Calculated properties

## Mg6 N1 Si2 in No. 225
PBEsol results
remark: without LO-TO splitting
top zone-centre optical mode: 538 cm⁻¹

## ordered PbS0.25Te0.75 in No. 12
r2SCAN results
remark: without LO-TO splitting
top zone-centre optical mode: 155 cm⁻¹

## Ba4Hg in I4/m
PET-OMat-S (machine-learned potential) results
remark: without LO-TO splitting
top zone-centre optical mode: 78 cm⁻¹

## Cd1 Pb1 Sr2 Te4 in No. 10
PBEsol results
remark: without LO-TO splitting
top zone-centre optical mode: 138 cm⁻¹

## Ge3 Pb1 Si1 Sn7 in No. 156, under 1.5 GPa pressure
PET-OMat-S (machine-learned potential) results
remark: without LO-TO splitting
top zone-centre optical mode: 302 cm⁻¹

## NiCoSe2 in R-3m
r2SCAN results
remark: without LO-TO splitting
top zone-centre optical mode: 330 cm⁻¹

## Ag2In2SeS3 in C2, +1% biaxial strain in the (001) plane
r2SCAN results
remark: without LO-TO splitting
top zone-centre optical mode: 314 cm⁻¹

## hexagonal cadmium monosulfide, -1% uniaxial strain parallel to [0001]
PBEsol results
remark: without LO-TO splitting
top zone-centre optical mode: 297 cm⁻¹
experimental value: CdS (F-43m): highest zone-centre phonon 246 cm⁻¹ (film, 4.1 nm, 100 K, in situ resonant Raman)

## ordered Mg0.5Cd0.5O in No. 160, under 2 GPa pressure
SOGGA results
remark: without LO-TO splitting
top zone-centre optical mode: 574 cm⁻¹

## Pb3Sn3Se2Te4 in C2/m
PET-MAD-S 1.6 (machine-learned potential) results
remark: without LO-TO splitting
top zone-centre optical mode: 126 cm⁻¹

## N4 Ta2 Ti1 W1 in No. 156
HSE06 results
remark: without LO-TO splitting
top zone-centre optical mode: 666 cm⁻¹

## L12 TaIr3, under 8 GPa pressure
rev-vdW-DF2 results
remark: without LO-TO splitting
top zone-centre optical mode: 187 cm⁻¹

## LaAgOSe in P4/nmm, -1% uniaxial strain along [001]
vdW-DF2 results
remark: without LO-TO splitting
top zone-centre optical mode: 404 cm⁻¹

## AgInP2Se5S in P1
SevenNet-0+D3(BJ) (machine-learned potential) results
remark: without LO-TO splitting
top zone-centre optical mode: 480 cm⁻¹

## t-hafnium(IV) oxide, (110) in-plane biaxial strain of -1.5%
r2SCAN results
remark: without LO-TO splitting
top zone-centre optical mode: 700 cm⁻¹
experimental value: unstrained HfO2 (monoclinic, P21/c): highest zone-centre phonon 774 cm⁻¹ (highest Raman-active mode, Raman spectroscopy)

## titanium tritelluride in No. 123
PBEsol results
remark: without LO-TO splitting
top zone-centre optical mode: 175 cm⁻¹